Simulation summary

cubic TiRuAl2 (No. 216) by PET-MAD-S 1.6 (machine-learned potential) → V/N 14 A^3/atom
orthorhombic In2Ga3N5 (No. 44) by DFT-PBEsol → bulk modulus B 162 GPa
monoclinic AuPdIn (No. 12) by DFT-r2SCAN → calculated density 13.16 g/cm3, average nearest-neighbor distance ⟨d_NN⟩ 2.784 angstrom, unit-cell parameter a 8.710 angstrom, unit cell dimension b 4.367 angstrom, c lattice constant 5.662 angstrom, interaxial angle β in the conventional cell 101.5 deg
trigonal TiPt2S3Se3 (No. 156) by r2SCAN+rVV10 (remark: doubtful: it includes the strain energy of another functional's geometry) → formation energy from the elements -0.8 eV/atom
tetragonal ScZrZn (No. 129) by mBEEF (remark: doubtful: the cell isn't fully relaxed) → calculated band gap 0.0 eV
YAlO3 (Imma) by DFT-r2SCAN → formation energy from the elements -3.6 eV/atom [observed: YAlO3 (perovskite, Pnma): formation enthalpy = -1813.4 kJ/mol, or -3.7589 eV/atom (298 K)]
orthorhombic RhPt2 (No. 71) by DFT-r2SCAN → unit-cell parameter a 2.759 angstrom, unit cell dimension b 3.887 angstrom, c lattice constant 8.261 angstrom, calculated density 18.48 g/cm3, average nearest-neighbor distance ⟨d_NN⟩ 2.736 angstrom
wurtzite AlSb (No. 186) by DFT-PBEsol → V/N 29 A^3/atom [observed: AlSb (F-43m): volume = 28.86 Å³/atom (diffraction)]
W2NiAl3 (R-3m) by WC → electronic DOS in a window of about ±0.4 eV centered on the Fermi energy 0.372 states/eV per atom
orthorhombic InTe (No. 42) by HSE06+D3(BJ) → calculated band gap 1.0 eV [observed: InTe (I4/mcm): band gap = 0.22 eV (polycrystal, optical absorption)]
orthorhombic Mo4SiCN2 (No. 25) by PET-OMat-S (machine-learned potential) → V/N 11 A^3/atom
tetragonal CaZnPb2As4 (No. 82) by DFT-PBEsol → formation energy from the elements -0.1 eV/atom
CuAu-ordered CuInS2, (001) in-plane biaxial strain of +1% by DFT-PBEsol → V/N 21 A^3/atom [observed: unstrained CuInS2 (I-42d): volume = 21.04 Å³/atom (diffraction)]
La2Ru4ZnSi3 (P-4m2) by DFT-HSE06 → electronic DOS in a window of about ±0.2 eV centered on the Fermi energy 0.314 states/eV per atom
cubic Nb2MoIr (No. 225) by PET-OMAD-S (machine-learned potential) → V/N 16 A^3/atom
rhombohedral AgCu2Sn4 (No. 166) by DFT-HSE06 → lowest ω_opt(Γ) (< 0 if imaginary) 53.25 cm-1